Sn2GeSiO8 (space group Cmmm) | HSE06@PBE | calculated direct gap Eg,dir: 2.884 eV
Cd2Sb2O5 (space group P-3m1) | rev-vdW-DF2 | V/N: 14.7 Å³/atom
TcWO6 (space group P4/mmm) | LAK (remark: doubtful: it includes the strain energy of another functional's geometry) | enthalpy of formation: -1.94 eV atom⁻¹
sellaite (MgF2), +3% biaxial strain in the (001) plane, other dimensions held | HSE06@PBE | calculated direct gap Eg,dir: 8.768 eV [observed: unstrained MgF2 (P42/mnm): band gap 12.4 eV (reflectance)]
cubic SrF2 (space group Fm-3m) | HSE06@PBE | calculated bandgap energy: 9.10 eV
GeO2 (space group P4_12_12), at 6 GPa | PET-OMAD-S (machine-learned potential) | ΔH relative to P6222: -173.3 meV/atom
K6NbAsSe8 (space group R3) | DFT-PBE | electron effective mass m*: 0.63 m_e
MnCd2SeTe2 (space group Imm2), -3% biaxial strain in the (001) plane | DFT-PBEsol | net magnetization: 0.83 μB per atom
NbGaC2 (space group P6_3mc), +1.5% biaxial strain in the (11-20) plane | DFT-PBEsol | average in-plane normal stress (+ tensile, − compressive): 3.468 GPa
Cd2SSe (space group Pm), -0.5% uniaxial strain along [100] | DFT-PBEsol | a: 7.269 Å | lattice parameter b: 4.227 Å | c: 13.77 Å | theoretical density: 5.273 g/cm3 | ⟨dNN⟩: 2.552 Å | smallest first-neighbour distance of cadmium: 2.520 Å
hcp Pd | rev-vdW-DF2 | near-Fermi-level density of states (DOS, window half-width ≈ 0.2 eV): 2.379 states/eV per atom | mean Fermi velocity ⟨vF⟩: 2.246 10⁵ m/s
GeSb2S4 (space group R-3m), -1% biaxial strain in the (0001) plane | rVV10 | near-Fermi-level density of states (DOS, window half-width ≈ 0.2 eV): 0.405 states/eV per atom | E(ε) − E(0): 1.702 meV/atom | average in-plane normal stress (+ tensile, − compressive): -1.186 GPa
MoWS4, two-dimensional (2D) nanosheet, -0.75% uniaxial strain in its plane, at right angles to a shortest lattice vector | DFT-PBEsol (remark: doubtful) | electron effective mass m*: 0.44 m_e
SnCs2I6 (space group Fm-3m), -3% biaxial strain in the (001) plane, other dimensions held | PET-MAD-S 1.6+D3(BJ) (machine-learned potential) (remark: without LO-TO splitting) | highest optical phonon frequency at Γ: 172 cm⁻¹
Ni2LuSi2 (space group I4/mmm), on the lattice of LuPt2Si2 | DFT (r2SCAN) | near-Fermi-level density of states (DOS, window half-width ≈ 0.2 eV): 0.598 states/eV per atom
Si5C3Ge2 (space group Imm2), +3% uniaxial strain along [001] | GFN1-xTB (tight binding) (remark: doubtful: it relaxed to a cell whose proportions differ from the given one's by over 8%) | V/N: 15.2 Å³/atom
AlCuNiPt (space group P4mm) | MACE-MPA-0 (machine-learned potential) (remark: without LO-TO splitting) | highest optical phonon frequency at Γ: 253 cm⁻¹
NiMnPd2O4 (space group P2/m), on the lattice of Pd2CoNiO4 | DFT-PBEsol | ⟨dNN⟩: 1.911 Å | ⟨dNN⟩ (Mn site, 6-fold coordination): 1.894 Å
AlCuRu (space group Fmmm), +1.6% uniaxial strain along [001] | DFT-PBEsol | largest Ru–ligand distance in the first coordination shell: 2.916 Å | average lateral strain: -0.501 %
NiAg (space group R-3m) | DFT-PBEsol | enthalpy of formation: 0.28 eV atom⁻¹
TcAuAgCl6 (space group R3) | rVV10 | enthalpy of formation: -0.61 eV atom⁻¹
Cu5Ni4BaGe4 (space group I4/mcm) | DFT-PBE | a: 8.246 Å | c: 12.06 Å
Bi2Te3 (space group R-3m) | PET-OMat-S+D3(BJ) (machine-learned potential) | bulk modulus K: 41 GPa [observed: bulk modulus 32.5 GPa (alpha, rhombohedral tetradymite)]
ZrTe2, two-dimensional (2D) nanosheet | rSCAN | valence band maximum below the vacuum level: 5.99 eV
ZrLi2TeO6 (space group R3), +0.8% biaxial strain in the (0001) plane | DFT-PBE | V/N: 11.2 Å³/atom [observed: unstrained ZrLi2TeO6 (R3): volume 10.69 Å³/atom (diffraction)]
CrVS4 (space group P-6m2), on the lattice of MoCrS4 | optB86b-vdW | calculated bandgap energy: 0.00 eV
CuAu-ordered GaAlN2 (space group P-4m2), +1.5% biaxial strain in the (110) plane | TASK | calculated direct gap Eg,dir: 3.968 eV
MnLaC2 (space group P4_1) | DFT-PBE | maximum site-projected spin moment: 2.370 μB
Sc3InGa2N6 (space group C2/c) | LAK (remark: doubtful) | electron effective mass m*: 0.64 m_e
Al2PSb (space group R3m) | DFT (LDA) | calculated direct gap Eg,dir: 0.265 eV
SnSiGeO6 (space group P2) | DFT (LDA) | electron effective mass m*: 0.50 m_e
B2NAs (space group P-4m2), +0.5% biaxial strain in the (110) plane | hybrid DFT (HSE06) | calculated direct gap Eg,dir: 0.911 eV